DFT results

We ran GGA-PBEsol on kesterite Cu2ZnGeS4 (space group I-4) and found that its cell parameter a is 5.268 Å and its lattice parameter c is 10.485 Å. As measured, it has a = 5.342, c = 10.51 Å (X-ray diffraction).
When hexagonal lanthanum sesquioxide (space group P-3m1, no. 164) is calculated with r2SCAN+D4, the cell parameter a is 3.929 Å and the lattice parameter c is 6.097 Å. When it is measured, a = 3.937, c = 6.13 Å (hexagonal).
When CdSiO3 (space group P21/c) is calculated with DFT-LDA, the cell parameter a is 6.887 Å, the b-axis lattice constant is 7.209 Å, the lattice parameter c is 14.854 Å and the lattice angle β is 94.79 degrees. As measured, it has a = 6.946, b = 7.256, c = 15.07 Å (on the paper's own axes).
We ran PBE+D3 on caesium hydroxide (space group Cmc21, no. 36) and found that its cell parameter a is 4.377 Å, its b-axis lattice constant is 11.434 Å and its lattice parameter c is 4.459 Å.